Formula	Symmetry	System	Theory	Calculated band-gap energy [eV]	expt.
tantalum iridium tetratelluride	-	2D sheet, in-plane εxx = εyy = +0.5%	DFT (LDA)	0.00	-
Sn₄STe₇	P3m1	-	SCAN	0.00	-
GeS	R3m	-	GW (G0W0@PBE)	0.59	GeS (orthorhombic layered, Pnma): band gap = 1.69 eV (80 K, optical absorption)
MoSTe	-	2D sheet, uniaxial Δa/a0 = +2% at fixed transverse dimensions, with a the shortest lattice vector	HSE06@PBE	1.35	-
tetragonal BaTiO3	P4mm	-	GW (G0W0@PBE)	3.31	band gap = 3.3 eV (perovskite, approximate)
Cd2ZnSe3	I-4m2	-2% biaxial strain in the (001) plane	PBE+D3	0.58	unstrained Cd2ZnSe3 (alloy, P63mc): band gap = 1.99 eV (295 K, photoluminescence)
MgScSe₂I	I-4m2	-	LAK	2.32	-
MgZn3O4	P3m1	-	GW (G0W0@PBEsol)	2.54	Mg0.25Zn0.75O (alloy, wurtzite, P63mc): band gap = 3.8 eV (film, 300 K, optical absorption)
PtSSe	-	2D sheet	DFT-PBE	1.46	-
KLaSn₂O₆	P4/mmm	at a pressure of 10 GPa	HSE06@PBE	3.53	-
21R-zinc monosulfide	R3m	-	DFT-PBE	2.05	ZnS (F-43m): band gap = 3.7 eV (295 K, optical transmission)
ScInAl2O6	P-3m1	-	WC	2.70	-
Ge₂BiSb₃Te₄Se₄	Cm	-	DFT-r2SCAN	0.00	-
Cs₂PbSnCl₆	P4/m	-	PBE0@PBE	2.77	-
TiVO₄	I-4m2	under uniaxial strain of +1% in the [001] direction, other dimensions fixed	PBE+U	0.00	-
Ti₆PtPd	P4/mmm	-	WC	0.00	-